PrMg12 (I4/mmm): calculated and measured properties

Volume: calculated: r2SCAN meta-GGA 23.84 Å³/atom | expt.: 24.59 Å³/atom (diffraction)